AgIn8 (space group I4/mmm), at 2 GPa; PBEsol; mean density of states in a window of roughly ±0.2 eV centred on E_F: 0.421 states/eV per atom
YBrClI (space group P-1), -0.5% axial strain in the [010] direction; r2SCAN+D3(BJ) (remark: doubtful); hole effective mass m_h* harmonically averaged over directions: 3.809 m_0
V5RhZn2 (space group P-4m2); MACE-MPA-0 (machine-learned potential); compression modulus: 145 GPa
Sc3InO (space group Pm-3m); vdW-DF2; compression modulus: 88 GPa
Ti2SnPtS8 (space group P3m1), -2.4% biaxial strain in the (0001) plane, other dimensions held; HSE06; theoretical bandgap energy: 0.81 eV
Pb2HFBr2 (space group P-4m2); PBEsol (remark: doubtful: it relaxed to a cell whose proportions differ from the given one's by over 8%); hole effective mass m_h* harmonically averaged over directions: 0.481 m_0
HfSn5N8 (space group R-3m); HSE06; theoretical bandgap energy: 1.82 eV
CoAl4Ni2Cu (space group P4mm); PBEsol; ρ_calc: 6.072 g cm⁻³; average nearest-neighbor distance ⟨d_NN⟩: 2.475 Å; length of lattice vector a: 2.876 Å; c-axis lattice parameter: 11.50 Å; average distance from the Al site to its 12 nearest neighbors: 2.610 Å
RbZn2I5 (space group C2); r2SCAN+D3(BJ) (remark: doubtful: it includes the strain energy of another functional's geometry); formation energy from the elements: -1.16 eV atom⁻¹
Ge3Si3N8 (space group R3), -3% axial strain in the [0001] direction; PBEsol (remark: doubtful); hole effective mass m_h* harmonically averaged over directions: 1.283 m_0
Nb, (110) in-plane biaxial strain of -1.6%; r2SCAN+rVV10; V/N: 17.8 Å³/atom; vs lab value: unstrained Nb (Im-3m): volume = 18.07 Å³/atom (diffraction)
NiPdGe2O8 (space group Imm2); TM; theoretical bandgap energy: 0.00 eV
ScZn2Ga (space group Cmcm); PET-OMat-S (machine-learned potential) (remark: without LO-TO splitting); highest optical phonon frequency at Γ: 232 cm^-1
CsBaI3 (space group Cmcm); GW (G0W0 from r2SCAN); theoretical bandgap energy: 6.02 eV
Ba2SrPbTe4 (space group P2/m); N12 (remark: without LO-TO splitting); highest optical phonon frequency at Γ: 123 cm^-1
rhombohedral MoS2, [11-20]–[0001] shear strain: +4.5%; TASK; theoretical bandgap energy: 1.26 eV
LaHI2 (space group R3m); mTASK; m_e*: 2.32 m_0
In2Ga3P5 (space group Imm2), (100) in-plane biaxial strain of -1.6%; HSE06; longest Ga bond length in the first coordination shell: 2.401 Å; out-of-plane strain normal to (100): 1.006 %
C16H8Se3 (space group P212121); r2SCAN+D3(BJ); theoretical bandgap energy: 2.72 eV
YBr3 (space group P63/m); LDA; m_e*: 1.35 m_0
CS2 (space group P42/mnm); HSE06+BSE; E_b^exc of the direct-exciton ground state: 2.849 eV; first bright exciton energy E_X: 3.379 eV
Mn3Co3Ni4 (space group P3m1); MACE-MPA-0 (machine-learned potential); formation energy from the elements: 0.01 eV atom⁻¹
C20H8F2Mn2O8S2 (space group P-1); rVV10; compression modulus: 12 GPa
TiZrN2 (space group C2/m), +1.6% axial strain in the [010] direction; PBEsol; mean density of states in a window of roughly ±0.4 eV centred on E_F: 0.387 states/eV per atom; E_strain: 3.117 meV atom⁻¹; uniaxial tensile stress (negative in compression): 5.937 GPa